Calculated properties

jeppeite (K2Ti6O13) (space group C2/m)
functional: HSE06 hybrid DFT
volume: 12.6 Å³/atom
experiment: volume = 12.73 Å³/atom (diffraction)